Calculated properties

tetragonal BeMgSi₂As₄ (I4̄) (-2% (001) biaxial strain) was studied in HSE, where its lattice constant a equals 5.454 Å, its lattice constant c equals 11.07 Å, its density equals 3.924 g/cm³, its mean distance to the nearest neighbour equals 2.326 Å, its shortest distance from Mg to its first shell of neighbours equals 2.520 Å and its longest distance from Mg to its first shell of neighbours equals 2.520 Å.
Within r²SCAN, orthorhombic Sn₄Mo₃ReW₄ (Amm2) (+0.75% (100) biaxial strain) is found to have a lattice constant a of 4.478 Å, a lattice constant b of 4.533 Å, a lattice constant c of 22.16 Å, a density of 12.44 g/cm³, a mean distance to the nearest neighbour of 2.740 Å and a shortest distance from Re to its first shell of neighbours of 2.655 Å.
Within r²SCAN, orthorhombic NaSbO₃ (sodium metaantimonate) (Cmcm) (-1% strain applied along the [010] axis) is found to have a lattice constant a of 7.638 Å, a lattice constant b of 7.640 Å, a lattice constant c of 7.769 Å, a density of 5.648 g/cm³, a mean distance to the nearest neighbour of 2.047 Å and a shortest distance from Sb to its first shell of neighbours of 1.962 Å. When unstrained NaSbO3 (brizziite, R-3) is measured, the density is 4.82 g/cm³ (specific gravity).
Within GGA-PBEsol, tetragonal MnIr (P4/mmm) (+1% (001) biaxial strain) is found to have a lattice constant a of 2.687 Å, a lattice constant c of 3.550 Å, a density of 16.02 g/cm³, a mean distance to the nearest neighbour of 2.600 Å, a shortest distance from Mn to its first shell of neighbours of 2.600 Å and a longest distance from Mn to its first shell of neighbours of 2.687 Å. As measured, unstrained MnIr (P4/mmm) has a = 2.726, c = 3.643 Å (diffraction).
monoclinic AlGaO₃ (P2/m) was studied in GGA-PBEsol, where its lattice constant a equals 4.727 Å, its lattice constant b equals 3.060 Å, its lattice constant c equals 9.881 Å, its density equals 3.362 g/cm³, its mean distance to the nearest neighbour equals 1.750 Å and its β of the conventional cell equals 90.56 °.
Within rev-vdW-DF2, orthorhombic AgC₄N₃ (silver(I) tricyanomethanide) (Ima2) (external pressure of 6 GPa) is found to have a lattice constant a of 8.476 Å, a lattice constant b of 8.421 Å, a lattice constant c of 5.607 Å, a density of 3.285 g/cm³, a mean distance to the nearest neighbour of 1.311 Å and a shortest distance from N to its first shell of neighbours of 1.165 Å. In experiments on AgC4N3 (Ima2), a = 8.008, b = 10.072, c = 6.228 Å (single crystal, 250 K, single-crystal X-ray diffraction, on the paper's own axes).
Within r²SCAN, orthorhombic Ta₂HfC (Cmmm) (+3% strain applied along the [100] axis) is found to have a lattice constant a of 4.937 Å, a lattice constant b of 8.595 Å, a lattice constant c of 3.076 Å, a density of 14.06 g/cm³, a mean distance to the nearest neighbour of 2.218 Å and a shortest distance from Ta to its first shell of neighbours of 2.134 Å.
Within r²SCAN, monoclinic ZrHfB (P2/m) (-1.6% (001) biaxial strain) is found to have a lattice constant a of 5.429 Å, a lattice constant b of 3.130 Å, a lattice constant c of 11.57 Å, a density of 9.593 g/cm³, a mean distance to the nearest neighbour of 2.467 Å and a shortest distance from Zr to its first shell of neighbours of 2.512 Å.